Computed values

[GGA-PBE] Sn3SiO8 (space group Cmmm, No. 65), pressure: 20 GPa: average volume per atom = 10.4 Å^3/atom
[PBE+D3(BJ)] CdSnO2 (space group P4mm, No. 99): average volume per atom = 17.0 Å^3/atom
[rev-vdW-DF2] ZrTi3NbN5 (space group I4mm): average volume per atom = 10.4 Å^3/atom
[WC] AgIn2Ge2 (space group I41/amd): average volume per atom = 22.8 Å^3/atom
[GGA-PBE] Nb4CoSi (space group P4/mcc, No. 124): average volume per atom = 16.2 Å^3/atom
[PBE+D3(BJ)] willemite-II Si3N4 (space group I-43d): average volume per atom = 9.6 Å^3/atom [experiment: Si3N4 (P63/m): volume = 10.40 Å³/atom (295 K, diffraction)]
[r²SCAN] Li2Pb5 (space group P4/mbm, No. 127): average volume per atom = 26.9 Å^3/atom
[LAK] AuCu2Bi3 (space group P-3m1, No. 164): average volume per atom = 24.8 Å^3/atom
[GFN1-xTB (tight binding)] luzonite Ga3AlAs4 (space group P-43m), +1.2% biaxial strain in the (001) plane: average volume per atom = 23.7 Å^3/atom
[GGA-PBE] GeSiCSn (space group Pmm2, No. 25), pressure: 8 GPa: average volume per atom = 17.1 Å^3/atom
[GGA-PBEsol] CdZnSn2O6 (space group R3): average volume per atom = 12.1 Å^3/atom
[SevenNet-0 (machine-learned potential)] VFeC (space group P3m1, No. 156), pressure: 4 GPa: average volume per atom = 10.1 Å^3/atom
[MACE-MPA-0 (machine-learned potential)] HfZr2NbN4 (space group R3m, No. 160), +0.75% [0001] uniaxial strain: average volume per atom = 11.8 Å^3/atom
[PET-OMat-S (machine-learned potential)] Heusler TaRu2Al: average volume per atom = 14.8 Å^3/atom
[GGA-PBEsol] Ti4Si3Ge (space group Pmmm): average volume per atom = 14.5 Å^3/atom
[GGA-PBEsol] ScYAl2O6 (space group P4/mmm, No. 123): average volume per atom = 9.7 Å^3/atom
[LDA] Hg2Cd2SeSTe2 (space group Pmm2): average volume per atom = 29.6 Å^3/atom
[r²SCAN] AlIn2GaO6 (space group R3, No. 146), (0001)-plane biaxial strain: -4.5%: average volume per atom = 10.3 Å^3/atom
[PET-OMat-S (machine-learned potential)] TaNbN2 (space group P-6m2), at 3 GPa: average volume per atom = 10.7 Å^3/atom
[GGA-PBEsol] Au3Ag3Sn2 (space group Pmm2, No. 25): average volume per atom = 18.8 Å^3/atom
[GGA-PBEsol] HfNbCr2Mo4 (space group P4/mmm): average volume per atom = 15.0 Å^3/atom
[GGA-PBEsol] Zn7SSe6 (space group Imm2, No. 44), -1.2% [100] uniaxial strain: average volume per atom = 21.8 Å^3/atom
[PET-OMat-S+D3(BJ) (machine-learned potential)] BaBeS2 (space group P3m1, No. 156): average volume per atom = 24.9 Å^3/atom
[GGA-PBE] vacancy-ordered double perovskite Cs2HfCl6: average volume per atom = 34.4 Å^3/atom